A sulfur atom occupying a chlorine lattice site in tetragonal CsPb2Cl5 was studied in r²SCAN+rVV10, against HSE06's band edges, where its defect's donor level, below the conduction-band bottom equals 3.64 eV, its dopant's acceptor level above the valence-band top equals 1.31 eV and its defect's deepest level, from the nearer band edge equals 1.31 eV.
Helium in an interstitial position in cubic ZrAl3 was studied in r²SCAN, where its binding energy of one added He atom equals -2.66 eV, its volume that one added He atom takes up equals 8.3 Å³ and its change of the cell's net moment with one He atom added equals 0.00 μB.
BaAg2GeS4 (I-42m) was studied in r²SCAN+rVV10, where its net magnetic moment equals 0.0 μB/atom.
Within HSE06, Cs3BeF5 (I4/mcm) is found to have a calculated band gap of 8.0 eV.
Within RPBE, Pt/Ir(111) at 150 °C is found to have a lowest exchange energy with the second layer of 0.62 eV.
Within r²SCAN, CuSe (P-3m1) is found to have a formation energy of -0.2 eV/atom. Experimentally, CuSe (P63/mmc) has a formation enthalpy of -39.6 kJ/mol (at 298 K, by calorimetry).
Th4CN3 (Pm-3m) was studied in PBE, where its net magnetic moment equals 0.0 μB/atom.
The (0001) surface of Tl2Pb5Bi2Te10 (R-3m) was studied in r²SCAN, where its work function equals 5.6 eV.
Al in Ag at 400 °C and −1.5 GPa was studied in PBEsol (remark: positive pressure is hydrostatic tension), where its solute-vacancy binding energy equals 0.0124 eV, its solute's relaxation volume equals -2.45 Å³ and its attempt frequency equals 2.50 THz.
Within HSE06, RbGaH2 (Pnma) is found to have a calculated band gap of 2.1 eV.
Within our DFT code (LDA), Ge in Si(001) at −0.5% strain under I at Δμ = −0.5 eV is found to have a surface energy of 0.691 J/m², a mean surface stress of -0.0914 N/m, a distance to a phase boundary of 0.65 eV and a segregation energy of -0.0318 eV.
Within VASP (PBEsol with hybrid band edges), ZnTe, doped with 10^18.1 cm⁻³ As, grown at 1000 °C with anion share 0.5 and 10^−1 bar of hydrogen, annealed at 500 °C is found to have a log10 of the holes per cm³ of 17.94, a log10 of the compensating charge per cm³ of 15 and a supersaturation of -0.578 eV.
ZrPtAu (Pnma) was studied in PBEsol, where its density equals 15.18 g/cm³ and its states at Fermi level equals 0.36 per eV per atom.
Within HSE (33% exact exchange) defect energies in mass action, zinc-doped GaSb with a dopant concentration of 10^20.25 cm⁻³, grown at 700 °C and anion share 1 (remark: in holes, at the solubility limit) is found to have a log10 of the doping limit per cm³ of 20.47.
Within VASP (PBEsol), gallium-doped germanium grown at 850 °C with a dopant concentration of 10^20.07 cm⁻³ (remark: an upper limit) is found to have a log10 of the compensating charge per cm³ of 12.
Within r²SCAN, VW2B4 (P42/mmc) is found to have a net magnetic moment of 0.0 μB/atom.
Within r²SCAN, Cs2CaH4 (I4/mmm) is found to have a formation energy of -0.4 eV/atom.
The (101) surface of HfSnS3 (Pnma) was studied in r²SCAN+rVV10, where its surface energy equals 0.3 J/m2.
Within r²SCAN, the (112) surface of LaAlSi (I41md) is found to have a surface energy of 1.0 J/m2.
The (211) surface of AcSBr (Pbca) was studied in r²SCAN+rVV10, where its surface energy equals 0.5 J/m2.
The (001) surface of Ru2AuAl3 (P4/mmm) was studied in r²SCAN (remark: on the Au side of (001), nearest to Au), where its barrier to splitting gaseous H2 in r2SCAN equals 0.70 eV, its transition-state energy for splitting H2 in r2SCAN equals 0.70 eV and its energy of H2's fragments side by side in r2SCAN equals -0.13 eV.
Within r²SCAN+rVV10, rock-salt VC (Fm-3m) is found to have a net magnetic moment of 0.0 μB/atom.
BaAuSb (P63/mmc) was studied in r²SCAN+rVV10, where its volume equals 31 Å³/atom. In experiments on BaAuSb (P63/mmc), the volume is 30.26 Å³/atom (293 K, diffraction).
Within r²SCAN, Zr3Al5Sb2 (Cmmm) is found to have a formation energy of -0.5 eV/atom.
Within PBEsol, BaAl2Si2 (I4/mmm) is found to have a net magnetic moment of 0.0 μB/atom.
Within r²SCAN+rVV10, CdBr2 (R-3m) is found to have a volume of 29 Å³/atom.
Within r²SCAN+U, the neutral oxygen vacancy in Sr2MnFeO6 (P63/mmc) (at the O-rich extreme) is found to have a formation energy of 0.3 eV.
BaCa3Te4 (R-3m) was studied in the study of doping limits (r²SCAN+rVV10, against HSE06's band edges), where its p-type doping limit above the valence-band top equals -0.75 eV, its n-type doping limit below the conduction-band bottom equals -1.10 eV and its higher doping limit equals -0.75 eV.
Within r²SCAN, RbBiCo2O6 (R-3) is found to have a formation energy of -1.3 eV/atom.
Within r²SCAN+rVV10, AcIrGe (P4/nmm) is found to have a volume of 24 Å³/atom.
The (11-21) surface of BaPd2 (P6/mmm) was studied in PBE, where its work function equals 2.3 eV.
Within PBE, the H2N–Si(O)–O–Si–NH2 surface dimer at −1% strain is found to have a strain and crowding energy of 0.43 eV per dimer and an ionisation energy of 3.90 eV.